Calculated properties

zinc-blende Si0.5Ge0.5 by PBE+SOC → volume 22.1 A^3/atom
cuprite dicopper oxide, -1.2% (001) biaxial strain by AM05 → volume 12.7 A^3/atom; vs experimental value: unstrained Cu2O (Pn-3m): volume 12.96 Å³/atom (diffraction)